Simulation summary

With DD-r²SCANH, we obtain for wurtzite zinc telluride [#186] (+2.4% equibiaxial strain in (101̄0)) a calculated Eg^dir of 2.233 eV. Measurements on ZnTe (P63mc) find a band gap of 2.3 eV (nanostructure, micro-photoluminescence of single nanowires at room temperature).